Calculated properties

formula; space group; case; functional; average volume per atom [Å³/atom]; lab value
Na2S; P6_3/mmc; P = 8 GPa; PBE; 17; Na2S (Fm-3m) at ambient pressure: volume 23.39 Å³/atom (diffraction)